Within LDA, ZnZrI<sub>6</sub> (R3) (remark: without LO-TO splitting) is found to have a highest phonon wavenumber at q = 0 (without LO–TO splitting) of 202 cm^-1.
Within PBEsol, tetragonal Fe2DySi2 (I4/mmm) is found to have a N(E) within ~0.2 eV of E<sub>F</sub> of 1.609 states/eV per atom, a spin polarization near the Fermi level of -63.22 % and a max. atomic spin moment m<sub>s</sub> of 4.792 Bohr magnetons.
Within PBEsol, Al<sub>4</sub>SbPS<sub>3</sub> (P-6m2) is found to have an average volume per atom of 20 Å3/atom.
Within MACE-MPA-0+D3(BJ) (machine-learned potential), Bi2Te3 (R-3m) is found to have a compression modulus of 40 GPa. Experimentally, it has a bulk modulus of 32.5 GPa (alpha, rhombohedral tetradymite).
Within HSE06@PBE, InAuS<sub>3</sub> (C2/c) is found to have a computed smallest direct gap of 1.408 eV.
SrCaSn<sub>2</sub>O<sub>6</sub> (P4/mmm) was studied in r2SCAN (remark: doubtful: it includes the strain energy of another functional's geometry), where its E<sub>form</sub> equals -2.5 eV/atom.
Within r2SCAN, gamma-tin(IV) nitride is found to have an average volume per atom of 13 Å3/atom.
Within PBE, ZrSiCSn (P3m1) (remark: doubtful: the cell's symmetry or starting geometry may have kept it from a lower structure) is found to have an average volume per atom of 19 Å3/atom.
Within PBE, K<sub>2</sub>NaGaP<sub>2</sub> (Ibam) (uniaxially strained by +1.5% along [010]) is found to have a longest P–X distance (X = first-shell neighbor) of 2.483 angstrom and a ⟨ε<sub>⊥</sub>⟩ of -0.419 %.
Within PBE+D3(BJ), gold monoiodide (P4<sub>2</sub>/ncm) ((001) plane strained biaxially by +3%) is found to have a computed energy band gap of 1.6 eV.
ZrNbN<sub>2</sub> (P4/mmm) was studied in PBE (remark: doubtful: it includes the strain energy of another functional's geometry), where its relative total energy (P3m1 phase taken as zero) equals -420.8 meV per atom.
ordered Ba<sub>0.25</sub>Ca<sub>0.75</sub> (Fm-3m) was studied in PBE, where its compression modulus equals 17 GPa.